First-principles data

| Formula | Space group | Case | Method | Result | measured |
|---|---|---|---|---|---|
| ordered AuBr0.5I0.5 | No. 113 | - | r2SCAN+D3(BJ) | length of lattice vector a 4.243 Å; lattice parameter c 13.26 Å; ρ_calc 8.358 g/cm3; mean nearest-neighbor separation 2.519 Å; min. Au–1NN distance 2.488 Å; longest center-to-vertex distance in the Au coordination polyhedron 2.612 Å | - |
| Se4Sn2TaTe2 | No. 12 | (001) biaxial strain, ε = +0.5% | rVV10 | length of lattice vector a 14.12 Å; unit-cell parameter b 3.839 Å; lattice parameter c 9.583 Å; ρ_calc 6.414 g/cm3; mean nearest-neighbor separation 2.729 Å; min. Se–1NN distance 2.649 Å | - |
| RbIrS2 | R3m | - | HSE06 | length of lattice vector a 3.702 Å; lattice parameter c 21.32 Å; ρ_calc 6.731 g/cm3; mean nearest-neighbor separation 2.606 Å; average distance d_avg from Rb to the 16 nearest atoms 3.599 Å | - |
| ilmenite CdO3Sn | - | -0.75% uniaxial deformation along [11-20] | r²SCAN | length of lattice vector a 5.479 Å; lattice parameter c 15.06 Å; ρ_calc 7.142 g/cm3; mean nearest-neighbor separation 2.084 Å; min. Sn–1NN distance 2.046 Å; longest center-to-vertex distance in the Sn coordination polyhedron 2.115 Å | unstrained CdO3Sn (ilmenite, R-3): a = 5.454, c = 14.968 Å; unstrained CdO3Sn (perovskite type, Pnma): density = 7.615 g/cm³ (X-ray cell volume) |
| Ga3BP4 | R3m | -1% uniaxial strain along [0001] | r²SCAN | length of lattice vector a 3.713 Å; lattice parameter c 36.18 Å; ρ_calc 3.966 g/cm3; mean nearest-neighbor separation 2.205 Å; min. Ga–1NN distance 2.302 Å; longest center-to-vertex distance in the Ga coordination polyhedron 2.336 Å | - |
| AlGa2N3 | No. 119 | (110) biaxial strain, ε = -1.5% | r²SCAN | length of lattice vector a 3.157 Å; lattice parameter c 13.15 Å; ρ_calc 5.283 g/cm3; mean nearest-neighbor separation 1.912 Å; min. Al–1NN distance 1.885 Å; longest center-to-vertex distance in the Al coordination polyhedron 1.885 Å | - |
| ordered In0.375Ga0.625Se0.625S0.375 | No. 156 | (0001) biaxial strain, ε = +1.5% | r2SCAN+D3(BJ) | length of lattice vector a 3.848 Å; lattice parameter c 32.04 Å; ρ_calc 4.786 g/cm3; mean nearest-neighbor separation 2.489 Å; min. Se–1NN distance 2.483 Å; longest center-to-vertex distance in the Se coordination polyhedron 2.603 Å | - |
| InLaO3 | No. 194 | - | r²SCAN | length of lattice vector a 3.837 Å; lattice parameter c 12.32 Å; ρ_calc 6.382 g/cm3; mean nearest-neighbor separation 2.173 Å; min. La–1NN distance 2.433 Å; longest center-to-vertex distance in the La coordination polyhedron 2.433 Å | - |
| CaZrN2 | R-3m | - | HSE06 | length of lattice vector a 3.300 Å; lattice parameter c 16.77 Å; ρ_calc 5.019 g/cm3; mean nearest-neighbor separation 2.308 Å; average distance d_avg from Zr to the 6 nearest atoms 2.249 Å | - |
| Co2In3 | No. 164 | - | r²SCAN | length of lattice vector a 4.402 Å; lattice parameter c 5.315 Å; ρ_calc 8.606 g/cm3; mean nearest-neighbor separation 2.630 Å | - |
| In5As4Sb | I-4 | - | r²SCAN | length of lattice vector a 9.795 Å; lattice parameter c 6.199 Å; ρ_calc 5.559 g/cm3; mean nearest-neighbor separation 2.664 Å | - |
| rock-salt CaO | Fm-3m | -0.8% biaxial strain in the (111) plane | r²SCAN | length of lattice vector a 4.777 Å; ρ_calc 3.418 g/cm3; mean nearest-neighbor separation 2.388 Å; min. O–1NN distance 2.388 Å; longest center-to-vertex distance in the O coordination polyhedron 2.388 Å; out-of-plane strain normal to (111) 0.461 % | unstrained CaO (Fm-3m): density = 3.35 g/cm³ (theoretical density); unstrained CaO (fcc, Fm-3m): a = 4.811 Å (298 K) |
| Ge5Pb3 | No. 38 | (010) biaxial strain, ε = +1.5% | r²SCAN | length of lattice vector a 4.425 Å; unit-cell parameter b 8.490 Å; lattice parameter c 12.78 Å; ρ_calc 6.812 g/cm3; mean nearest-neighbor separation 2.613 Å; min. Pb–1NN distance 2.707 Å | - |
| As2MnRhSr | No. 22 | - | PBEsol | length of lattice vector a 5.643 Å; unit-cell parameter b 5.646 Å; lattice parameter c 11.92 Å; ρ_calc 6.913 g/cm3; mean nearest-neighbor separation 2.581 Å | - |
| Al5AsGaP5 | No. 8 | at 2 gigapascals | r²SCAN | length of lattice vector a 16.83 Å; unit-cell parameter b 3.869 Å; lattice parameter c 7.738 Å; ρ_calc 2.942 g/cm3; mean nearest-neighbor separation 2.358 Å; min. Al–1NN distance 2.349 Å | - |
| Nb3Te2 | No. 139 | (001) biaxial strain, ε = -2% | r2SCAN+D3(BJ) | length of lattice vector a 3.422 Å; lattice parameter c 18.51 Å; ρ_calc 8.179 g/cm3; mean nearest-neighbor separation 2.856 Å; min. Te–1NN distance 2.856 Å; longest center-to-vertex distance in the Te coordination polyhedron 3.033 Å | - |
| As2CdO6 | No. 162 | - | PBEsol | length of lattice vector a 4.880 Å; lattice parameter c 4.889 Å; ρ_calc 5.899 g/cm3; mean nearest-neighbor separation 1.902 Å | a = 4.827, c = 4.866 Å (293 K, diffraction) |
| GeMg4Se5 | No. 87 | (001) biaxial strain, ε = +1% | r²SCAN | length of lattice vector a 8.810 Å; lattice parameter c 5.482 Å; ρ_calc 4.408 g/cm3; mean nearest-neighbor separation 2.741 Å; min. Se–1NN distance 2.741 Å; longest center-to-vertex distance in the Se coordination polyhedron 2.832 Å | - |
| Zr2SiAsTe2 | P-4m2 | +0.75% biaxial strain in the (001) plane | r2SCAN+D3(BJ) | length of lattice vector a 3.756 Å; lattice parameter c 9.877 Å; ρ_calc 6.444 g/cm3; mean nearest-neighbor separation 2.809 Å; min. Zr–1NN distance 2.791 Å; longest center-to-vertex distance in the Zr coordination polyhedron 2.979 Å | - |
| rock-salt TlBr | Fm-3m | - | r²SCAN | length of lattice vector a 6.686 Å; ρ_calc 6.319 g/cm3; mean nearest-neighbor separation 3.343 Å; average distance d_avg from Tl to the 6 nearest atoms 3.343 Å | TlBr (Fm-3m): a = 6.56 Å (film); TlBr (Pm-3m): density = 7.5 g/cm³ (298 K) |
| 3R-CuLaO2 | - | +3% uniaxial deformation along [11-20] | HSE06 | length of lattice vector a 3.838 Å; lattice parameter c 16.91 Å; ρ_calc 5.312 g/cm3; mean nearest-neighbor separation 1.962 Å; min. La–1NN distance 2.427 Å; longest center-to-vertex distance in the La coordination polyhedron 2.471 Å | unstrained CuLaO2 (delafossite, R-3m): a = 3.833, c = 17.092 Å |
| P4V | No. 15 | (100) biaxial strain, ε = -0.8% | r²SCAN | length of lattice vector a 5.260 Å; unit-cell parameter b 10.87 Å; lattice parameter c 5.800 Å; ρ_calc 3.733 g/cm3; mean nearest-neighbor separation 2.236 Å; min. P–1NN distance 2.211 Å | P4V (C2/c): a = 5.259, b = 10.997, c = 5.879 Å (structure refinement, on the paper's own axes) |
| MgInBr2Cl | P4/mmm | +1% uniaxial strain along [110] | HSE06 | length of lattice vector a 5.385 Å; lattice parameter c 4.878 Å; ρ_calc 3.925 g/cm3; mean nearest-neighbor separation 2.779 Å; min. Cl–1NN distance 2.439 Å; longest center-to-vertex distance in the Cl coordination polyhedron 2.439 Å | - |
| CaF6Pb | No. 225 | at 2 gigapascals | r²SCAN | length of lattice vector a 8.530 Å; ρ_calc 3.867 g/cm3; mean nearest-neighbor separation 2.074 Å; min. F–1NN distance 2.055 Å; longest center-to-vertex distance in the F coordination polyhedron 2.210 Å; (V − V_0)/V_0 -3.168 % | CaF6Pb (Fm-3m) at ambient pressure: a = 8.476 Å (diffraction) |
| HgMgSe3Zn | No. 156 | (11-20) biaxial strain, ε = -3% | HSE06 | length of lattice vector a 4.145 Å; lattice parameter c 9.979 Å; ρ_calc 5.734 g/cm3; mean nearest-neighbor separation 2.503 Å; min. Se–1NN distance 2.433 Å; longest center-to-vertex distance in the Se coordination polyhedron 2.627 Å | - |
| Pb3SeTe2 | No. 71 | (001) biaxial strain, ε = -1% | HSE06 | length of lattice vector a 4.475 Å; unit-cell parameter b 6.356 Å; lattice parameter c 13.68 Å; ρ_calc 8.161 g/cm3; mean nearest-neighbor separation 3.138 Å; min. Se–1NN distance 3.093 Å | - |
| K2S3SeSnTh | No. 6 | - | r²SCAN | length of lattice vector a 7.425 Å; unit-cell parameter b 4.267 Å; lattice parameter c 7.711 Å; ρ_calc 4.324 g/cm3; mean nearest-neighbor separation 2.921 Å; conventional-cell β 108.3 degrees | - |
| delafossite CuGaO2 | - | - | HSE06 | length of lattice vector a 2.980 Å; lattice parameter c 17.14 Å; ρ_calc 6.247 g/cm3; mean nearest-neighbor separation 1.888 Å; min. Ga–1NN distance 1.991 Å; longest center-to-vertex distance in the Ga coordination polyhedron 1.991 Å | a = 2.98, c = 17.1 Å (delafossite), density = 6.034 g/cm³ (X-ray) |
| Fe3MoSi2 | No. 123 | -0.8% uniaxial deformation along [001] | r²SCAN | length of lattice vector a 2.721 Å; lattice parameter c 8.889 Å; ρ_calc 8.065 g/cm3; mean nearest-neighbor separation 2.379 Å; min. Mo–1NN distance 2.609 Å; longest center-to-vertex distance in the Mo coordination polyhedron 2.721 Å | - |
| O2Ti(B) | - | -0.5% uniaxial deformation along [010] | r²SCAN | length of lattice vector a 12.21 Å; unit-cell parameter b 3.715 Å; lattice parameter c 6.569 Å; ρ_calc 3.724 g/cm3; mean nearest-neighbor separation 1.849 Å; min. O–1NN distance 1.764 Å | TiO2 (C2/m): a = 12.179, b = 3.741, c = 6.525 Å (powder, diffraction, on the paper's own axes); unstrained TiO2 (TiO2(B), monoclinic, C2/m): density = 3.73 g/cm³ |
| InAl5As3P3 | P3m1 | -1% biaxial strain in the (0001) plane | HSE06 | length of lattice vector a 3.950 Å; lattice parameter c 19.70 Å; ρ_calc 3.539 g/cm3; mean nearest-neighbor separation 2.406 Å; min. P–1NN distance 2.370 Å; longest center-to-vertex distance in the P coordination polyhedron 2.403 Å | - |
| MoNb2Zn | No. 123 | -1.5% uniaxial deformation along [110] | r²SCAN | length of lattice vector a 3.263 Å; lattice parameter c 6.135 Å; ρ_calc 8.827 g/cm3; mean nearest-neighbor separation 2.747 Å; min. Mo–1NN distance 2.741 Å; longest center-to-vertex distance in the Mo coordination polyhedron 3.263 Å | - |